First-principles data

At the revPBE level, the SnZnCTe (11-20) surface (space group R3m) (3.8-Å-thick slab) shows an ionization energy of 4.92 eV. According to PBE, the Fe2BaS4 (100) surface (space group I4/m) (10.9-Å-thick slab) (remark: doubtful: it includes the strain energy of another functional's geometry) has a surface energy of 0.16 J/m2. At the PBEsol level, the GaRu3 (0001) surface (space group P6_3/mmc) (4.3-Å-thick slab) shows a mean distance to the nearest neighbour of 2.562 Å, a distance between the film's outermost nuclei of 2.441 Å and a shortest distance between two atoms of 2.515 Å. At the r²SCAN level, Si4Ge3C (space group P-42m) (at a (001) biaxial strain of -3%) shows a density of states within about 0.4 eV of the Fermi level of 0.070 states/eV per atom. At the LDA level, the MoWTaTi (010) surface (space group Cmm2) (4.5-Å-thick slab) shows a density of states within about 0.2 eV of the Fermi level of 1.055 states/eV per atom. According to r²SCAN, a neutral Ru-site vacancy in Al2RhRu (space group P4/mmm) (32-atom cell, chemical potentials of the pure elements) (remark: doubtful: it includes the strain energy of another functional's geometry) has a defect formation energy of 1.93 eV. At the r²SCAN level, AlGa2Sb3 (space group Cm) shows a lattice constant a of 22.58 Å, a lattice constant b of 4.354 Å, a lattice constant c of 7.528 Å and a β of the conventional cell of 109.4 °. At the r2SCAN+rVV10 level, Al2Ga3In3N8 (space group Cm) shows a hole mass (harmonic mean over directions) of 0.444 m_e. According to HSE06@PBE, chalcopyrite silver gallium telluride has a computed band gap of 1.11 eV. Experimentally, it has a band gap of 1.32 eV. According to PBE+D3(BJ), As incorporated on the S sublattice (site 2 of 4) in ordered AlSe0.5S0.5 (space group P3m1) (site fraction 1/12) (remark: doubtful) has a net spin moment of the cell of 1.003 μB. According to AM05, the ScYN2 (110) surface (space group P4/mmm) (7.0-Å-thick slab) has an ionization energy of 2.79 eV. At the PBEsol level, the RuMo (11-20) surface (space group P-6m2) (6.8-Å-thick slab) shows a density of states within about 0.2 eV of the Fermi level of 1.157 states/eV per atom.